According to r2SCAN+U, Cr3MoO8 [#14] has an average volume per atom of 10.1 Å³/atom.
At the r2SCAN+U level, HgFeF5 [#71] shows an average volume per atom of 15.2 Å³/atom.
At the r2SCAN+rVV10 level, ZnBe2Se3 [Cmc21] shows a crystal density of 4.74 g/cm³, a decomposition energy (negative if stable) of 11 meV atom⁻¹ and a cohesive energy Ec of 3.82 eV/atom.
At the r2SCAN+U level, CoFeF6 [#2] shows a largest local moment of 4.08 μ_B, a magnetic polarization J of 0.03 T and an energy advantage of parallel spin alignment over the best alternative arrangement of -119 meV per magnetic atom.
At the r2SCAN+U+rVV10 level, LiTiCl3 [#155] shows a largest local moment of 1.58 μ_B, a magnetic polarization J of 0.23 T and an energy advantage of parallel spin alignment over the best alternative arrangement of 1 meV per magnetic atom.
According to r2SCAN+rVV10, GaAsO3 [P21] has an average volume per atom of 13.3 Å³/atom.
According to r²SCAN, YbPt5P [#123] has a crystal density of 17.34 g/cm³, a cohesive energy Ec of 5.63 eV/atom and a DOS at the Fermi level of 0.76 per eV per atom.
At the GGA-PBE level, Cs3AlF6 [#225] shows an average volume per atom of 20.9 Å³/atom. In the lab, it shows a volume of 20.26 Å³/atom (diffraction).
At the r²SCAN level, YGaWO6 [P312] shows a bulk elastic modulus of 165 GPa.
According to GGA-PBE, cubic double perovskite Sr2AlTaO6 (without spin polarization) has a crystal density of 6.57 g/cm³ and a cohesive energy Ec of 6.41 eV/atom.
At the GGA-PBE level, Fe2Be3Zn [#194] shows a ΔHf of -0.11 eV/atom.
At the the RPA on formation and cohesion (on PBEsol's orbitals) level, Tc4Al11 [#2] shows a formation energy in the random phase approximation of -0.48 eV/atom and an E_coh (RPA) of 4.66 eV/atom.
At the r2SCAN+rVV10 level, PbGeTe3 [R-3] shows a magnetic moment per atom of 0.00 μB/atom.
According to r²SCAN, TbHf3Ni4 [#25] (remark: 4f moments left out) has a magnetic moment per atom of 0.00 μB/atom.
According to r²SCAN, NaAl2F7 [#74] has an average volume per atom of 12.0 Å³/atom.
According to r2SCAN+rVV10, Fe4OS3 [#99] has an average volume per atom of 17.4 Å³/atom.